Simulation summary

Ba2Ca2Zn2Bi3As [Cm] was studied in MACE-MPA-0+D3(BJ) (machine-learned potential), where its atomic volume equals 31 Å3/atom. PdCuGa$_2$ [Fm-3m, No. 225] was studied in r²SCAN, where its atomic volume equals 14 Å3/atom. Within DFT-LDA, ScAgSe$_2$ [R3m, No. 160] (+3% uniaxial deformation along [0001], cell otherwise fixed) is found to have a computed lowest direct bandgap of 1.056 eV. Within GGA-PBEsol, copper aluminum diselenide [P4$_2$/m, No. 84] is found to have a ΔE$_f$ of -0.5 eV atom⁻¹. InAl$_3$As$_4$ [Amm2, No. 38] was studied in r²SCAN, where its atomic volume equals 24 Å3/atom. K$_2$AuAs [Cmcm, No. 63] was studied in RS-DDH, where its computed energy gap equals 1.8 eV. Within r²SCAN, InGa$_4$As$_3$NSb [Cm, No. 8] is found to have a theoretical density of 5.665 g cm⁻³, a nearest-neighbor distance averaged over all atoms of 2.295 Å, a lattice parameter a of 13.06 Å, a b-axis lattice constant of 3.997 Å, a c of 9.736 Å and a lattice angle β of the conventional cell of 119.5 degrees. Within r²SCAN, MgNbRuIr [F-43m, No. 216] is found to have a Voigt–Reuss–Hill shear modulus of 118.2 GPa, a modulus of elasticity (Hill average) of 301.1 GPa, an elastic tensor component C$_{11}$ of 376.5 GPa, an elastic tensor component C$_{12}$ of 144.9 GPa, an elastic tensor component C$_{44}$ of 119.8 GPa and a ν$_H$ of 0.274. Within DFT-LDA, molybdenum monocarbide [Cmcm, No. 63] is found to have an electronic density of states near the Fermi level (within about 0.2 eV) of 0.478 states/eV per atom and an avg. Fermi velocity v$_F$ of 5.963 10⁵ m/s. Within r²SCAN, CsAuH$_2$ [R-3m, No. 166] (remark: doubtful: it relaxed to a cell whose proportions differ from the given one's by over 8%) is found to have a hole effective mass (harmonic mean over directions) of 1.175 m0. molybdenum(III) oxide [R-3c, No. 167] ([11-20] axis strained uniaxially by +1.5%) was studied in GGA-PBEsol, where its electronic density of states near the Fermi level (within about 0.2 eV) equals 0.161 states/eV per atom, its energy relative to the unstrained structure equals 2.215 meV atom⁻¹ and its uniaxial stress σ (positive in tension) equals 4.550 GPa. Within HSE, CaFePtSi2 [I-4m2] is found to have a computed energy gap of 0.0 eV. ScPtRhZn [I-4m2] was studied in r²SCAN, where its atomic volume equals 15 Å3/atom. Within PBEsol+SOC, In$_3$BN$_4$ [P-43m, No. 215] is found to have an atomic volume of 12 Å3/atom. KCdP [P6$_3$/mmc, No. 194] was studied in GGA-PBEsol, where its atomic volume equals 27 Å3/atom. Within r2SCAN+D3(BJ), SOF2 [Pca21] is found to have a computed energy gap of 5.6 eV. Within OFR2, YScV$_2$O$_8$ [I-4, No. 82] is found to have a ΔE$_f$ of -3.1 eV atom⁻¹. Ba7CaO8 [P-6m2] was studied in r²SCAN, where its hole effective mass (harmonic mean over directions) equals 0.952 m0. HfPdSi [P-62m, No. 189] was studied in GGA-PBEsol, where its compression modulus equals 183 GPa. AlSc2Zr [P4/mmm] was studied in HSE, where its computed energy gap equals 0.0 eV. In3Ga2P2Sb3 [R3m] was studied in HISS, where its computed energy gap equals 0.0 eV. Pt$_3$Pd$_3$Ag$_3$In$_2$Si [Cmm2, No. 35] was studied in PET-OMat-S (machine-learned potential), where its ΔE$_f$ equals -0.3 eV atom⁻¹. Within LAK, TiPdCuIn [F-43m, No. 216] is found to have an atomic volume of 17 Å3/atom. Within r²SCAN, Nb3CN2 [Ima2] is found to have a ΔE$_f$ of -1.0 eV atom⁻¹. Within GGA-PBEsol, zinc metavanadate [Amm2, No. 38] ((001) in-plane biaxial strain of -1%) is found to have an atomic volume of 15 Å3/atom. In the lab, unstrained ZnV2O6 (C2) shows a volume of 11.07 Å³/atom (diffraction). WFe$_4$ [I4/mmm, No. 139] was studied in PET-OMat-S (machine-learned potential), where its atomic volume equals 12 Å3/atom. Within HSE, TiMo$_2$ [Cmcm, No. 63] is found to have an electronic density of states near the Fermi level (within about 0.2 eV) of 0.654 states/eV per atom. Within SevenNet-0 (machine-learned potential), Mn$_2$Ge [P6$_3$/mmc, No. 194] ((0001) in-plane biaxial strain of +0.5%) (remark: without LO-TO splitting) is found to have a highest-frequency Γ mode without LO–TO splitting of 223 1/cm. Within HSE, HgBe$_2$ZnS$_2$Se$_2$ [Cmm2, No. 35] is found to have a computed energy gap of 2.3 eV. Within HSE, NbIrRhPt [Pmmm, No. 47] is found to have an atomic volume of 15 Å3/atom. Cd2YSnN [P4/mmm] was studied in PET-OMat-S (machine-learned potential), where its frequency of the lowest Γ-point optical mode (negative values denote imaginary frequencies) equals -28.38 1/cm. SrVNO$_2$ [P4mm, No. 99] was studied in GGA-PBEsol (remark: doubtful: two programs disagree under PBEsol), where its lattice thermal conductivity parallel to c (300 K) equals 4.282 W m-1 K-1.